HSE06+D3(BJ) run on 1T-PtSe2, strained +1.5% in shear between [11-20] and [0001] (remark: doubtful: it relaxed to a cell whose proportions differ from the given one's by over 8%) finished: calculated band gap = 0.0 eV; vs measured: PtSe2 (1T, P-3m1): band gap = 0.62 eV (film, bilayer, scanning tunneling spectroscopy)
PBEsol run on PdAg in Fd-3m finished: calculated band gap = 0.0 eV
r2SCAN run on MgLaNi4 in F-43m finished: calculated band gap = 0.0 eV; vs measured: band gap = 0 eV (a metal, no gap)
HSE06 run on LaCuAl2Ga in I4mm, -1.5% biaxial strain parallel to (001) finished: calculated band gap = 0.0 eV
SCAN+rVV10 run on zinc-blende ZnSe finished: calculated band gap = 1.7 eV; vs measured: band gap = 2.7 eV (p-type)
HSE06 run on Ti4SiO in P2/m finished: calculated band gap = 0.0 eV
HSE06 run on rhombohedral BaBiO3, +2.25% biaxial strain parallel to (11-20) (remark: doubtful: the cells may differ in a second way, such as a distortion that only some of them made, so their differences needn't come from the stated change) finished: calculated band gap = 1.0 eV
r2SCAN run on Al2BiSbTe4 in P2/m, P = 2 GPa finished: calculated band gap = 0.0 eV
HISS run on alpha-PbO2-type TiO2 finished: calculated band gap = 5.0 eV; vs measured: TiO2 (Pbcn): optical gap = 3.18 eV (nanostructure, roughly, taken as an indirect gap, at an unstated temperature, by EELS and diffuse reflectance, on a nanocrystalline powder)
r2SCAN run on LiO in C2/m, P = 1.5 GPa finished: calculated band gap = 3.3 eV; vs measured: LiO (P63/mmc) at ambient pressure: optical gap = 3.0 eV (powder, 295 K, UV/Vis diffuse reflectance)
HSE06 run on wolframite-type InVO4 in P2/c, +3% (001) biaxial strain, out-of-plane dimension fixed finished: calculated band gap = 3.0 eV
HSE06 run on GeSe2O6 in P21/c, +0.5% biaxial strain parallel to (100) finished: calculated band gap = 5.8 eV; vs measured: unstrained GeSe2O6 (P21/c): band gap = 5.27 eV (powder, optical diffuse reflectance)
HISS run on Sc2AgC in R-3m (remark: doubtful: it relaxed to a cell whose proportions differ from the given one's by over 8%) finished: calculated band gap = 0.0 eV
HSE06 run on YN2 in C2/c, in the unit cell of LaN2 finished: calculated band gap = 0.0 eV
HSE06 run on AlAsTe2 in R3m finished: calculated band gap = 0.0 eV
HSE06 run on LiNO2 in Imm2 finished: calculated band gap = 4.1 eV